Computed values

## tetragonal SiGeS₄ [I4̄], (100) in-plane biaxial strain of -2%
DFT (PBEsol) results
remark: doubtful
hole effective mass mh* harmonically averaged over directions: 0.998 mₑ

## trigonal TiPtTe₄ [P3̄m1]
rev-vdW-DF2 results
DOS within ~0.4 eV of EF: 0.581 states/eV per atom

## hexagonal FeS [P6₃/mmc]
r2SCAN meta-GGA results
volume: 12 Å3/atom
expt.: FeS (P-62c): volume = 15.10 Å³/atom (diffraction)

## monoclinic VSn₃S₆Se₂ [C2]
DFT (PBEsol) results
average of the 6 shortest interatomic distances from the V site: 2.431 Å

## tetragonal Mn₂Pd₃Al [P4mm], ferromagnetic configuration
MS-PBEl results
DOS within ~0.4 eV of EF: 0.486 states/eV per atom
spin polarization near EF: -21.43 %
maximum local spin moment: 3.961 μ_B

## HfAu5Zn4 [P4/mmm], -2% biaxial strain in the (001) plane
r2SCAN meta-GGA results
remark: doubtful
total energy per atom referenced to zero strain: 4.208 meV/atom

## trigonal Ca₃ZnTaNbO₉ [P3m1]
r2SCAN meta-GGA results
volume: 13 Å3/atom

## HgZn7S6Se2 [P3m1]
PET-OMat-S (machine-learned potential) results
lowest zone-center optical phonon frequency (negative if imaginary): 24.15 cm-1

## orthorhombic TaVMn [Imma]
SevenNet-l3i5 (machine-learned potential) results
volume: 14 Å3/atom

## tetragonal V₆WPd [I4/mmm]
SevenNet-0 (machine-learned potential) results
shear modulus (VRH average): 16.92 GPa
E_VRH: 49.37 GPa
c11: 220.8 GPa
c12: 194.9 GPa
c13: 177.8 GPa
c33: 252.6 GPa

## Rb2TeI6 [Fm-3m]
r2SCAN meta-GGA results
volume: 45 Å3/atom

## tetragonal MnAlSn [P4/nmm]
PET-OMat-S (machine-learned potential) results
c44: 48.50 GPa
isotropic Poisson ratio (VRH): 0.230
polycrystalline P-wave velocity: 4.777 km/s
isotropic aggregate VS: 2.827 km/s
θD from elastic constants: 359.1 K